Simulation summary

- marcasite-type RuP2 (Pnnm), at 8 GPa: PBEsol atomic volume 13.8 A^3/atom; vs measured: RuP2 (Pnnm) at ambient pressure: volume = 14.42 Å³/atom (diffraction)
- rock-salt GeS (Fm-3m): GW (G₀W₀@PBE) (remark: doubtful: the step to a band edge, which was taken from another method's bands, may not hold here) theoretical Eg 0.00 eV; vs measured: GeS (orthorhombic layered, Pnma): band gap = 1.69 eV (80 K, optical absorption)